Computed values

tetragonal ZnRh2Ta (I4/mmm); DFT-r2SCAN; heat of formation: -0.7 eV atom⁻¹
orthorhombic Th2K5F13 (Cmc2_1); DFT-r2SCAN; net magnetic moment μ: 0.0 μ_B/atom
monoclinic YLuLi2O4 (P2_1/m); DFT-HSE06; calculated Eg: 6.3 eV
cubic Nb3B (Pm-3n); DFT-r2SCAN; net magnetic moment μ: 0.0 μ_B/atom
monoclinic AgCs2O (C2/m); DFT-r2SCAN; heat of formation: -0.7 eV atom⁻¹
orthorhombic Ga8CeRb (Cmmm); the Hubbard-I limit (on PBEsol, with multiplets scaled to measurement); Hubbard-I f-ion valence: 3; Hubbard-I charge-transfer energy ΔCT (filled bands → f shell): 3.0 eV
monoclinic MnCoCuF6 (Pc); r²SCAN+U; heat of formation: -2.4 eV atom⁻¹
orthorhombic VCu2CsS4 (Ama2); DFT-HSE06; calculated Eg: 2.2 eV
orthorhombic PbBaLi2 (Pmmn); DFT-r2SCAN; bulk elastic modulus: 23 GPa
orthorhombic CuTlSe (Cmcm); DFT-r2SCAN; cell volume per atom: 27 Å^3/atom
CaLaFe2O6 (R-3); r²SCAN+U (remark: the magnetic order is undecided); highest magnetic moment on any atom: 3.89 μ_B; μ_0M_s: 0.41 T; FM stabilisation energy against the most favourable competing order: -49 meV per magnetic atom
rhombohedral HgMg3Li4 (R3m); DFT-r2SCAN; cell volume per atom: 19 Å^3/atom
monoclinic Mn4Cs2S5 (C2/m); DFT-PBE; cell volume per atom: 26 Å^3/atom
monoclinic TlP (P2_1/c); r²SCAN+rVV10; heat of formation: 0.0 eV atom⁻¹
monoclinic H3OAlF4 (C2/m); r²SCAN+rVV10; net magnetic moment μ: 0.0 μ_B/atom
rhombohedral ScAgSe2 (R3m); DFT-HSE06; calculated Eg: 1.7 eV
cubic Gd3S4 (I-43d); DFT-r2SCAN; net magnetic moment μ: 0.0 μ_B/atom
Na2BeF4 (P-3m1); DFT-PBE; cell volume per atom: 13 Å^3/atom; vs lab value: Na2BeF4 (P21/c): volume = 12.51 Å³/atom (diffraction)
triclinic Al2EuH8 (P-1); DFT-r2SCAN; net magnetic moment μ: 0.6 μ_B/atom
TlCd2Se3 (P1); r²SCAN+rVV10; heat of formation: -0.5 eV atom⁻¹
orthorhombic InOCl (Pmmn); optB86b-vdW; heat of formation: -1.5 eV atom⁻¹
A15 AlV3; DFT-r2SCAN; cell volume per atom: 14 Å^3/atom
monoclinic AgTlI4 (C2); DFT-PBE; heat of formation: -0.3 eV atom⁻¹
orthorhombic Lu2BaS4 (Cmcm); DFT-r2SCAN; calculated density: 5.92 g/cm3; energy of cohesion: 5.61 eV atom⁻¹; vs lab value: Lu2BaS4 (CaFe2O4 type, Pnma): density = 5.99 g/cm³ (X-ray density)